DFT results

2H-CuAlO2 [P63/mmc]
functional: PBEsol
volume per atom: 9.9 Å³ per atom
experiment: volume 9.99 Å³/atom (diffraction)